GeSi₃ in P4̄m2, No. 115, under biaxial strain of +3% in the (100) plane / DFT-PBE (remark: without LO-TO splitting) / highest Γ-point phonon frequency 463 cm-1 [measured: Si0.75Ge0.25 (diamond-type random alloy, Fd-3m): highest zone-centre phonon = 502 cm⁻¹ (film, 300 K, Raman scattering)]
CaSrHf₂O₆ in P4/mmm, No. 123, at 3 gigapascals / DFT-PBE (remark: without LO-TO splitting) / highest Γ-point phonon frequency 825 cm-1